Calculated properties

Ru-Ir-Co compound Ru3Ir3Co in Cm, No. 8, spins parallel | PBEsol | lattice parameter a 4.626 Å | length of lattice vector b 2.671 Å | c-axis lattice parameter 15.16 Å | mass density 16.73 g/cm³ | nearest-neighbor distance averaged over all atoms 2.619 Å
Ga3Al3N4P2 in P3m1, No. 156, -1.5% uniaxial strain along [11-20] | PBEsol | density of states within about 0.4 eV of the Fermi energy 0.085 states/eV per atom | E_strained − E_unstrained 1.951 meV/atom | uniaxial normal stress (compression negative) -2.749 GPa
Fe5B2Pb in I4/mcm, No. 140 | MS-B86bl | net magnetic moment μ 1.22 Bohr magnetons per atom
Gd3Al5O12 garnet, on the lattice of Gd3Ga5O12 | HSE12s | max. atomic spin moment ms 6.969 Bohr magnetons
Co3Ni2 in R-3m | EAM (force field) | bulk modulus 178 GPa
CrPt in P4/mmm, -2% uniaxial strain along [001] | PBEsol+DMFT | largest persistent d-electron local moment in the paramagnet 2.156 Bohr magnetons | maximum short-time (τ = 0) d-shell moment 2.884 Bohr magnetons
In3S4 in Cmmm, on the lattice of Sc3S4 | r2SCAN | calculated energy gap 0.00 eV
NaCuIn2Se4 (sodium copper indium selenide) in Ama2, No. 40 | r2SCAN | R at 589 nm 22.21 % | optical constant n at 589 nm 2.697 | optical constant n at 193 nm 2.152 | k at 193 nm 1.673
manganese distannide in I4/mcm, No. 140, +2.4% biaxial strain in the (110) plane | HSE06 | density of states within about 0.2 eV of the Fermi energy 0.386 states/eV per atom | spin polarisation of the electronic states near the Fermi level -21.00 % | max. atomic spin moment ms 4.104 Bohr magnetons [experiment: unstrained MnSn2 (I4/mcm): ordered moment 2.33 μB (for Mn, neutron diffraction)]
B2 MnPd in Pm-3m, -1.2% biaxial strain in the (001) plane | OFR2 (remark: not the ground state) | density of states within about 0.2 eV of the Fermi energy 0.494 states/eV per atom | Fermi velocity averaged over the Fermi surface 5.340 10⁵ m/s | spin polarisation of the electronic states near the Fermi level -45.85 % | max. atomic spin moment ms 4.014 Bohr magnetons | average in-plane normal stress (+ tensile, − compressive) 1.078 GPa [experiment: unstrained MnPd (P4/mmm): ordered moment 4.4 μB (for Mn, neutron diffraction)]
Ni2Te (nickel telluride) in P6_3/mmc, No. 194 | MS2 | calculated energy gap 0.00 eV
Rb2SnSe2O8 in R-3m, No. 166 | HSE06 | volume 16.5 A^3/atom
C3H3BrN2O3 in P2_1/m, No. 11, +1% biaxial strain in the (100) plane | rVV10 | volume 11.8 A^3/atom
BiCN2F in Cmcm, No. 63 | r2SCAN | calculated energy gap 1.79 eV
Nb3Al2Mo4 in P-3m1 | r2SCAN | lattice parameter a 4.534 Å | c-axis lattice parameter 8.274 Å | mass density 8.078 g/cm³ | nearest-neighbor distance averaged over all atoms 2.645 Å | d_min(Nb–first shell) 2.659 Å | d_max from Nb to its first coordination shell 3.229 Å
Mn-Pb-Al compound Mn5Pb2Al in I4/mmm, No. 139 | PBEsol (remark: doubtful) | max. atomic spin moment ms 2.857 Bohr magnetons
Nb2V2Cr6CoNi in P2/m, No. 10 | HSEsol | volume 12.2 A^3/atom
RbK2Cu3P2 in R-3m | PBEsol (remark: doubtful) | me* 0.39 m_e
ScBr2I in C2/m, No. 12, +2.4% biaxial strain in the (001) plane | rev-vdW-DF2 | me* 1.34 m_e
Co2PtSiO4 in Fmm2, No. 42 | PBEsol (remark: doubtful: it relaxed to a cell whose proportions differ from the given one's by over 8%) | net magnetic moment μ 0.74 Bohr magnetons per atom
ZrVN2 (zirconium vanadium nitride) in P3m1, No. 156, +1% biaxial strain in the (0001) plane | r2SCAN | strain component in the direction normal to (0001) -0.847 %
Sn3Ge5S8 in Cm, No. 8 | r2SCAN-L (remark: doubtful: it includes the strain energy of another functional's geometry) | formation energy -0.27 eV atom⁻¹
cubic Laves phase ZrFe2 | BLYP (remark: doubtful: it includes the strain energy of another functional's geometry) | formation energy -0.27 eV atom⁻¹ [experiment: formation enthalpy -75 kJ/mol (give or take 0.021, at 298 K, from a review of thermodynamic studies)]
Ta16AlGa in C2/m | r2SCAN | lattice parameter a 10.30 Å | length of lattice vector b 9.668 Å | c-axis lattice parameter 6.830 Å | mass density 15.49 g/cm³ | nearest-neighbor distance averaged over all atoms 2.834 Å | lattice angle β of the conventional cell 109.4 °